Simulation summary

r2SCAN+U gives RbMnF₄ (rubidium manganese fluoride) (space group P4/mbm) a maximum on-site magnetic moment of 3.31 Bohr magnetons, a volume magnetization μ0M of 0.48 T and a FM stabilisation energy against the most favourable competing order of 0.0 meV per magnetic atom. Experimentally, RbMnF4 (P21/c) has an ordered moment of 2.97 μB (for Mn, 1.5 K, neutron powder diffraction).
HSE06 predicts that K₂TlI (potassium thallium iodide) (space group R-3m) has a formation energy from the elements of -0.65 eV/atom.